Simulation summary

At the PET-OMat-S (machine-learned potential) level, C (Ia-3) shows a volume of 5.6 Å³ per atom. Experiment gives C (Fd-3m) a volume of 5.67 Å³/atom (313 K, diffraction).
At the PW91 level, BaHfN2 (R3m) ((0001) biaxial strain, ε = +2.4%) shows a volume of 20.8 Å³ per atom.
According to PET-OMAD-S (machine-learned potential), Ag3Cu3Sn2 (Pm) (-3% biaxial strain in the (001) plane) has a volume of 15.8 Å³ per atom.
According to DFT (PBE), ordered Sn0.5Si0.5O2 (C2) has a volume of 18.6 Å³ per atom.
According to rVV10, NbS3Se2Ta2Te3W (P3m1) ((0001) biaxial strain, ε = -3%) has a volume of 22.2 Å³ per atom.
At the SevenNet-l3i5 (machine-learned potential) level, Al2BaO6Ti (P4/mmm) shows a volume of 10.5 Å³ per atom.
According to SevenNet-l3i5+D3(BJ) (machine-learned potential), CdI2-type Se2Sn has a volume of 26.2 Å³ per atom. Experimentally, it has a volume of 25.64 Å³/atom (diffraction).
According to GFN1-xTB (tight binding), CuPt-ordered GaP0.5As0.5 (R3m) has a volume of 23.2 Å³ per atom.